Simulation summary

NbZrC2 (space group P3m1); DFT (PBEsol); volumetric mass density: 6.337 g/cm³; average nearest-neighbor distance ⟨d_NN⟩: 2.148 angstrom; lattice parameter along the a axis: 3.702 angstrom; c lattice constant: 18.38 angstrom; avg. NN distance at the Zr site (4 neighbors): 2.236 angstrom
NaScTi2O6 (space group P4/mmm); DFT (PBEsol); volumetric mass density: 3.938 g/cm³; average nearest-neighbor distance ⟨d_NN⟩: 2.046 angstrom; lattice parameter along the a axis: 3.792 angstrom; c lattice constant: 7.614 angstrom; avg. NN distance at the Sc site (12 neighbors): 2.562 angstrom
CoPdNi (space group P3m1); DFT (PBEsol); volumetric mass density: 10.33 g/cm³; average nearest-neighbor distance ⟨d_NN⟩: 2.470 angstrom; lattice parameter along the a axis: 2.590 angstrom; c lattice constant: 6.202 angstrom; avg. NN distance at the Pd site (12 neighbors): 2.607 angstrom
zinc-blende CdSe (space group F-43m); DFT (PBEsol); volumetric mass density: 5.627 g/cm³; average nearest-neighbor distance ⟨d_NN⟩: 2.637 angstrom; lattice parameter along the a axis: 6.090 angstrom; avg. NN distance at the Se site (4 neighbors): 2.637 angstrom [expt.: density 5.66 g/cm³ (zinc blende), a = 6.07 Å (cubic)]
MnFePd6 (space group P4/mmm); DFT (PBEsol); volumetric mass density: 10.97 g/cm³; average nearest-neighbor distance ⟨d_NN⟩: 2.702 angstrom; lattice parameter along the a axis: 3.842 angstrom; c lattice constant: 7.681 angstrom; avg. NN distance at the Pd site (12 neighbors): 2.717 angstrom
Ag4CTe6O (space group P-62m); DFT (PBE); volumetric mass density: 6.814 g/cm³; average nearest-neighbor distance ⟨d_NN⟩: 2.415 angstrom; lattice parameter along the a axis: 6.570 angstrom; c lattice constant: 7.986 angstrom; avg. NN distance at the Ag site (6 neighbors): 2.979 angstrom
layered LiCoO2 (space group R-3m), at 10 GPa; DFT (PBEsol); volumetric mass density: 5.450 g/cm³; average nearest-neighbor distance ⟨d_NN⟩: 1.923 angstrom; avg. NN distance at the Co site (4 neighbors): 1.889 angstrom [expt.: LiCoO2 (layered, R-3m) at ambient pressure: density 5.1 g/cm³ (theoretical density)]
ordered WS0.5Se1.5 (space group P-6m2), ordered, space group P-6m2, 20% unlike pairs; PBE+D3(BJ); volumetric mass density: 9.165 g/cm³; average nearest-neighbor distance ⟨d_NN⟩: 2.495 angstrom; lattice parameter along the a axis: 3.247 angstrom; c lattice constant: 25.26 angstrom
ordered MoTiS3.5Se0.5 (space group P3m1); PBE+D3(BJ); volumetric mass density: 4.528 g/cm³; average nearest-neighbor distance ⟨d_NN⟩: 2.419 angstrom; lattice parameter along the a axis: 3.233 angstrom; avg. NN distance at the Ti site (6 neighbors): 2.435 angstrom
HfSnO4 (space group P21212); DFT (r2SCAN); volumetric mass density: 8.322 g/cm³; average nearest-neighbor distance ⟨d_NN⟩: 2.030 angstrom; lattice parameter along the a axis: 4.845 angstrom; unit cell dimension b: 5.199 angstrom; c lattice constant: 5.724 angstrom; avg. NN distance at the Sn site (6 neighbors): 2.078 angstrom
elpasolite Rb2NaAlF6 (space group Fm-3m); DFT (r2SCAN); volumetric mass density: 3.948 g/cm³; average nearest-neighbor distance ⟨d_NN⟩: 2.094 angstrom; lattice parameter along the a axis: 8.260 angstrom; avg. NN distance at the Rb site (12 neighbors): 2.930 angstrom [expt.: a = 8.309 Å (single crystal, single-crystal X-ray diffraction)]
Zr3Co3GeSi2 (space group P-62m); DFT (PBE); volumetric mass density: 7.072 g/cm³; average nearest-neighbor distance ⟨d_NN⟩: 2.541 angstrom; lattice parameter along the a axis: 6.361 angstrom; c lattice constant: 3.882 angstrom; avg. NN distance at the Zr site (7 neighbors): 2.748 angstrom